| Crystal | Symmetry | Case | measured | Functional | Result |
|---|---|---|---|---|---|
| YTe7S16 | R-3m, #166 | - | - | HSE06+D3 | magnetic moment 0.00 μB per atom |
| Sc3IrO7 | Pm, #6 | - | - | HSE06 | computed least direct gap 1.84 eV |
| ordered SrSe0.5S0.5 | R-3m, #166 | - | - | r2SCAN+rVV10 | binding energy of a hydrogen-like donor 78.9 meV; orbital radius of a hydrogen-like donor 9.0 Å; static permittivity that screens a point charge 10.2 |
| Cu2Ga2Te3S | C2, #5 | - | - | r2SCAN | volume 24.9 Å³ per atom |
| La3Ni4P4O2 | I4/mmm, #139 | - | - | PBEsol | volume 15.7 Å³ per atom |
| LiBaP | P63/mmc | - | - | derived from HSE06, and from the study of doping limits (r2SCAN+rVV10, against HSE06's band edges) | span between the two doping limits 2.15 eV |
| MgSnP2 | I-42d, #122 | put: Na, on: Mg, density: 19, kelvin: 500, level: hse06-edges | - | py-sc-fermi, on r2SCAN's energies with HSE06's band edges | log10 of the free holes per cm³ at 500 K 6.6; Fermi level at 500 K, above the valence-band top 1.29 eV |
| ZrIrZn | Cmcm, #63 | (130) facet | - | PET-MAD | adsorption energy of whole H2 by a learned potential, which relaxed the structures -0.30 eV |
| BaMg2Bi2 | P-3m1, #164 | (11-20) facet | - | r2SCAN | surface energy 0.53 J/m² |
| Sc4V23Ge24Sb | C2, #5 | - | - | r2SCAN | bulk modulus 135 GPa |
| NiAl5 | I4/mcm | - | - | r2SCAN | volume 15.5 Å³ per atom |
| rutile ZnF2 | - | - | volume 11.56 Å³/atom (293 K, diffraction) | r2SCAN+rVV10 | volume 11.4 Å³ per atom |